crystal, space group, case, method, remark, result, experiment
RuCu3Al2, "Cmmm, orthorhombic", -, GGA-PBEsol, without LO-TO splitting, top zone-centre optical mode 347 cm^-1, -
LaRh2Cu4, I4/mmm, -, HSE06 hybrid DFT, -, calculated bandgap energy 0.00 eV, -
V3Co2Ir, "C2/m, monoclinic", -, OFR2, -, ΔH_f -0.28 eV per atom, -
NaBiTi2O6, P4mm, -, r²SCAN+D3(BJ)-ATM, -, ΔH_f -2.67 eV per atom, -
MoPd3, "Pmmn, orthorhombic", -, GGA-PBEsol, -, lowest ω_opt(Γ) (< 0 if imaginary) 109.6 cm^-1, -
WAg2Cu, "I4/mmm, tetragonal", -, r2SCAN meta-GGA, -, DOS near E_F (about ±0.2 eV) 0.755 states/eV per atom; Fermi velocity averaged over the Fermi surface 3.089 10⁵ m/s; direction-averaged Drude plasma frequency 3.730 eV; Drude ħω_p (ab-plane component) 3.904 eV; ω_p ∥ c 3.356 eV; (ρλ)_avg over directions 12.96 10⁻¹⁶ Ω m², -
Ta5NbRh2, P-4m2, -, HSE06 hybrid DFT, doubtful: it includes the strain energy of another functional's geometry, ΔH_f -0.43 eV per atom, -
SrNbNiAs2, "I-4m2, tetragonal", -, PET-OMat-S (machine-learned potential), -, volume per atom 21.0 A^3/atom, -
Hf4NiGa, "I422, tetragonal", -, r2SCAN meta-GGA, "doubtful: the average over energy may be far from the value at the Fermi level itself, and can even change the other way", DOS near E_F (about ±0.2 eV) 0.996 states/eV per atom, -
RuRhGa2, Fm-3m, -, DFT-LDA, -, DOS near E_F (about ±0.2 eV) 0.280 states/eV per atom, -
Ba3MoO6, "C2/m, monoclinic", -, SevenNet-l3i5 (machine-learned potential), -, B_0 87 GPa, -
beryllium monoxide (BeO), "P4_2/mnm, tetragonal", (110) in-plane biaxial strain of +2%, evGW@r²SCAN, -, calculated E_g (direct) 10.69 eV, "unstrained BeO (wurtzite, P63mc): band gap 10.6 eV"
KLi2VO4, "I-42m, tetragonal", -, SOGGA11, doubtful: it relaxed to a cell whose proportions differ from the given one's by over 8%, volume per atom 13.7 A^3/atom, -
ordered LuBr0.5Cl0.5I2, "Pm, monoclinic", -, rVV10, -, calculated bandgap energy 2.37 eV, -
GeSi2, "P-3m1, trigonal", under 0.5 GPa pressure, PBEsol on HSE06 bands+SOC, doubtful, "isotropic average of the electron mobility at room temperature 1327 cm2/V·s; 300 K electron mobility parallel to the basal plane 1345 cm2/V·s; μ_e along c at room temperature 1293 cm2/V·s; 300 K hole mobility μ_p, avg. over crystal directions 1297 cm2/V·s; mobility of holes parallel to the basal plane at room temperature 1442 cm2/V·s; out-of-plane (c-axis) hole mobility at room temperature 1005 cm2/V·s", -
ScAl4Sb2P3, "P1, triclinic", -, GGA-PBEsol, -, density 3.336 g/cm3; mean nearest-neighbor separation 2.447 Å; cell parameter a 5.879 Å; cell parameter along the b axis 6.964 Å; length of lattice vector c 7.073 Å; average distance from P to its 4 nearest neighbors 2.413 Å, -
ordered AlP0.5As0.5, "R-3m, rhombohedral", -, DFT-LDA, without LO-TO splitting, top zone-centre optical mode 352 cm^-1, -
CdCuOS, "P4/nmm, tetragonal", (100) in-plane biaxial strain of +0.75%, r²SCAN+SOC, -, DOS near E_F (about ±0.2 eV) 0.243 states/eV per atom; E(ε) − E(0) 0.476 meV atom⁻¹; direction-averaged in-plane stress σ_ip (positive for tension) 0.729 GPa, -
KNbO3, P4mm, -3% uniaxial strain along [001], GGA-PBEsol, doubtful: two programs disagree under PBEsol, lowest ω_opt(Γ) (< 0 if imaginary) -193.4 cm^-1, -
V2BC, "Amm2, orthorhombic", -, AM05+SOC, -, calculated bandgap energy 0.00 eV, -
BaRh2GeAs, I4mm, -1.5% biaxial strain in the (001) plane, MACE-MPA-0 (machine-learned potential), -, lowest ω_opt(Γ) (< 0 if imaginary) 68.47 cm^-1, -
Ba2CdWO6, "I4/m, tetragonal", -, MS-PBEl, doubtful, electron effective mass m* 1.98 m_e, -
Pb2IrO3, "Immm, orthorhombic", -, r2SCAN meta-GGA, doubtful, cell parameter a 3.823 Å, -
Si3Ge2Sn, "P3m1, trigonal", uniaxial strain ∥ [0001]: -1.6%, GGA-PBEsol, -, DOS near E_F (about ±0.2 eV) 0.096 states/eV per atom; E(ε) − E(0) 2.678 meV atom⁻¹; σ_uniaxial (tensile > 0) -2.282 GPa, -